Calculations on ilmenite-type MnNiO3 (-2.4% biaxial strain in the (11-20) plane) with r2SCAN (remark: doubtful) yield a hole mass (harmonic mean over directions) of 1.566 m_e. With MACE-MPA-0 (machine-learned potential), we obtain for Au4Co2Pd3Sb3 (P3m1) a volume of 20 Å³ per atom. Calculations on a 2D sheet of Sb2S3 with PBEsol yield a lattice constant a of 3.801 Å, a lattice constant b of 10.71 Å, a mean distance to the nearest neighbour of 2.504 Å, a height between the outermost atoms of 4.974 Å, a shortest distance from Sb to its first shell of neighbours of 2.430 Å and a longest distance from Sb to its first shell of neighbours of 2.891 Å. As measured, unstrained SiO2 (P42/mnm) has an optical gap of 8.75 eV (single crystal, 290 K, optical absorption threshold). Calculations on rutile-type SiO2 (+4.5% uniaxial strain along [110], other dimensions held) with PBE0@PBE yield a calculated band gap of 7.6 eV. With PBEsol, we obtain for Li2HfO3 (C2/m) an energy relative to the C2/c order of 28.32 meV/atom. Calculations on Sc2Sb2SeTe5 (Cm) with PET-OMAD-S (machine-learned potential) yield a formation energy of -0.7 eV per atom. With r²SCAN+rVV10, we obtain for Sb2Te3 (R-3m) (+1.5% biaxial strain in the (0001) plane) an energy relative to the unstrained cell of 3.286 meV/atom and a mean in-plane stress, positive in tension of 1.056 GPa. In the lab, unstrained Si3N4 (P63/m) shows a volume of 10.39 Å³/atom (150 K, diffraction). With PBEsol, we obtain for β-Si3N4 (-2% biaxial strain in the (0001) plane) a volume of 10 Å³ per atom. With WC, we obtain for Cs2SnF6 (P-3m1) a volume of 19 Å³ per atom. With HSE06@PBE, we obtain for a sheet of ZrPtS2Se2 (+1.5% uniaxial strain in its plane, at right angles to a shortest lattice vector) a calculated smallest direct gap of 1.564 eV. With PBEsol, we obtain for Sc5InN6 (Cmmm) a volume of 11 Å³ per atom. With PBEsol, we obtain for Th2Zn17-type Th2Co17 a volume of 12 Å³ per atom. With PBEsol, we obtain for HfZr5N6 (Cm) (-2.4% biaxial strain in the (001) plane) a longest distance from Zr to its first shell of neighbours of 2.339 Å and a strain normal to the (001) plane of 1.747 %. In the lab, unstrained YNbO4 (β-fergusonite, C2/c) shows a density of 5.57 g/cm³ (calculated from cell). Calculations on YNbO4 (P21/c) (-1.2% uniaxial strain along [001]) with PBE yield a lattice constant a of 5.856 Å, a lattice constant b of 5.039 Å, a lattice constant c of 5.756 Å, a density of 5.120 g/cm³, a mean distance to the nearest neighbour of 2.019 Å and a shortest distance from Nb to its first shell of neighbours of 1.949 Å. Calculations on BaSr2Nb3O9 (P-3m1) with AM05 (remark: without LO-TO splitting) yield a highest zone-center phonon of 681 cm⁻¹. Experimentally, unstrained SiC (R3m) has a volume of 10.33 Å³/atom (diffraction). Calculations on 4H-SiC (P63mc) (+2.4% uniaxial strain along [1-100]) with r2SCAN yield a volume of 11 Å³ per atom. With LDA, we obtain for Cu2ZnGeTe4 (I-4) (+0.8% biaxial strain in the (001) plane) an energy relative to the unstrained cell of 0.757 meV/atom and a mean in-plane stress, positive in tension of 0.584 GPa. With PBE, we obtain for MnP-type PtGe (Pnma) a density of states within about 0.2 eV of the Fermi level of 0.268 states/eV per atom. With r2SCAN, we obtain for Fe3CoPt8 (P2/m) (remark: not the ground state) a density of states within about 0.4 eV of the Fermi level of 0.613 states/eV per atom, a spin polarisation near the Fermi level of -22.60 % and a largest spin moment on one atom of 3.484 μB. Calculations on CdSc2SnO6 (P-6m2) with SevenNet-l3i5 (machine-learned potential) yield a bulk modulus of 126 GPa. With PBE, we obtain for Y3Ga2Al3N8 (P3m1) a density of 4.541 g/cm³, a mean distance to the nearest neighbour of 1.997 Å, a lattice constant a of 3.390 Å, a lattice constant c of 22.01 Å and a mean distance from the Y site to its 4 nearest neighbours of 2.199 Å. With LDA, we obtain for Hf3Ti2Ga3 (P63/mcm) (+2.4% biaxial strain in the (0001) plane, other dimensions held) an energy relative to the unstrained cell of 20.37 meV/atom and a mean in-plane stress, positive in tension of 7.736 GPa. With PBE, we obtain for AuAgSn2 (P3m1) a density of states within about 0.4 eV of the Fermi level of 0.371 states/eV per atom. With rigid-ion Morse (force field), we obtain for Sr2CaTi2O7 (I4mm) (+1.5% biaxial strain in the (100) plane) an energy relative to the unstrained cell of 4.087 meV/atom and a mean in-plane stress, positive in tension of 3.346 GPa.